Calculated properties

cooperite (platinum(II) sulfide), -2.4% biaxial strain in the (110) plane by GFN1-xTB (tight binding) (remark: doubtful: it relaxed to a cell whose proportions differ from the given one's by over 8%; without LO-TO splitting) => top zone-centre optical mode 390 cm^-1
hexagonal lithium peroxide by HSE06 => calculated minimum vertical band gap 4.447 eV [measured: optical gap 3.0 eV (powder, 295 K, UV/Vis diffuse reflectance)]
Zn2SeTe [P3m1] by HSE06 => heat of formation -0.7 eV atom⁻¹
CsCl-type CoZr by HSE06 (remark: not the ground state) => N(E) within ~0.2 eV of EF 0.352 states/eV per atom, DOS spin polarization near EF 42.94 %, max. atomic spin moment ms 1.768 μ_B
Mo3SiGe5 [C2] by HISS => cell volume per atom 14 Å^3/atom
HfNb2C2 [Immm] by MS1 => heat of formation -0.7 eV atom⁻¹
C15 YIr2 [Fd-3m] by r2SCAN => heat of formation -0.9 eV atom⁻¹ [measured: formation enthalpy -178 kJ/mol (give or take 0.029, by direct-synthesis calorimetry)]
SnGePAs [R3m] by PBEsol => ρλ along the c-axis 44.62 10⁻¹⁶ Ω m²
K2RbPS4 [I-42m] by PET-OMat-S (machine-learned potential) => heat of formation -1.0 eV atom⁻¹
SrCa3O4 [Pm-3m], +2% biaxial strain in the (001) plane by vdW-DF-C09 => cell volume per atom 15 Å^3/atom
Ba2SrMnReO8 [R3m] by HSE06 (remark: doubtful: the cell and its end members may not have kept one structure) => mixing energy relative to Ba2SrMn2O8 and Ba2SrRe2O8 in the R-3m structure 12.67 meV per atom
Si2SSe3 [Cm] by LDA => electron band mass 0.60 m₀
Ta2V3Mo [R-3m] by r2SCAN => intrinsic resistivity at 300 K 14 μΩ·cm
Ta2WO8 [Cm], +1.5% biaxial strain in the (001) plane by PBEsol (remark: doubtful) => minimum first-shell distance around W 1.779 Å, longest center-to-vertex distance in the W coordination polyhedron 2.079 Å
BaAgSO [Pmmm] by MACE-MPA-0 (machine-learned potential) => cell volume per atom 22 Å^3/atom
K5RbTe2F2 [I4/mmm] by TASK => directionally averaged hole effective mass (harmonic mean) 1.011 m₀
LiH3SO [C2/m] by rVV10 => heat of formation -0.9 eV atom⁻¹
MnGaSi [I4/mmm], -1% biaxial strain in the (001) plane by SG4 => cell volume per atom 13 Å^3/atom
lithium hexafluorophosphate [Fm-3m] by PBEsol (remark: without LO-TO splitting) => top zone-centre optical mode 806 cm^-1
CuPt-ordered InGaP2 [R3m], +1% biaxial strain in the (10-10) plane by HSE06 => calculated bandgap 1.4 eV [measured: unstrained InGaP2 (R3m): band gap 1.8 eV (spontaneously ordered sample, approximate value)]
Ga3AlP4 [Pm] by HSE06 => a-axis length 6.348 Å, cell length b 3.858 Å, unit-cell edge length c 6.678 Å, mass density 3.656 g/cm^3, mean nearest-neighbour (NN) spacing 2.365 Å, angle β between the conventional lattice vectors a and c 90.02 degrees
ZrNbWPd [Immm], -1% uniaxial strain along [010] by PBEsol (remark: without LO-TO splitting) => top zone-centre optical mode 253 cm^-1
HgZn3STe3 [P3m1], +0.8% biaxial strain in the (10-10) plane by revPBE0 => calculated minimum vertical band gap 1.180 eV, E_strained − E_unstrained 1.011 meV per atom, average of the two in-plane principal stresses (tension taken as positive) 0.703 GPa
Ba4Mg2CuAuSn4 [Imm2] by HSE06 => calculated bandgap 0.0 eV